Calculated properties

| Compound | Space group | System | Theory | Remark | Theoretical direct band gap [eV] | observed |
|---|---|---|---|---|---|---|
| ordered GaP0.2As0.8 | R3m, #160 | +1.5% biaxial strain parallel to (0001) | LDA | - | 0.291 | unstrained GaP0.2As0.8 (alloy, F-43m): band gap = 1.65 eV (300 K, direct, electroreflectance) |
| epsilon-FeSi | P213 | - | HSE06 | doubtful: the step to a band edge, which was taken from another method's bands, may not hold here | 1.446 | smallest direct gap = 0.07 eV (cubic FeSi (B20), single crystal, 7 K, spectroscopic ellipsometry) |
| MgGa2GeN4 | I-4, #82 | - | PBE0@PBE | - | 3.910 | - |
| hexagonal WO3 | P6/mmm, #191 | - | HSE06@PBE | - | 2.996 | WO3 (P21/c): smallest direct gap = 3.5 eV (direct optical gap, photoelectrochemical) |
| tin lead zirconium oxide (SnPbZr2O6) | Pmm2, #25 | [010] axis strained uniaxially by -0.75% | PBE | - | 1.939 | - |
| cesium rubidium strontium chloride (CsRbSr2Cl6) | Amm2, #38 | -0.5% biaxial strain parallel to (001) | r2SCAN | - | 6.015 | - |
| ordered CdTe0.5S0.5 | P-4m2, #115 | - | HSE06 | - | 1.290 | - |
| indium gallium aluminum phosphide (In2GaAlP4) | Pmm2, #25 | - | LDA | - | 0.968 | - |